Within DFT-LDA, GaP (uniaxially strained by -2% along [110]) is found to have an electron effective mass of 0.29 m_e. Measurements on unstrained GaP (zincblende, F-43m) find an electron mass of 0.35 m_e.

Within r2SCAN meta-GGA, BaCuSb [#194] (P = 1 GPa) is found to have a lattice constant a of 4.573 Å, a density of 6.227 g/cm³, a mean distance to the nearest neighbour of 2.944 Å and a mean distance from the Sb site to its 3 nearest neighbours of 2.640 Å. As measured, BaCuSb (BeZrSi type, P63/mmc) at ambient pressure has a = 4.614, c = 9.412 Å.

Within r2SCAN meta-GGA, Co6InO8 [#139] is found to have a magnetic moment of 0.05 μB/atom.

Cu2O [#224] was studied in revPBE+D3(BJ), where its volume equals 12.9 Å³/atom. When it is measured, the volume is 12.96 Å³/atom (diffraction).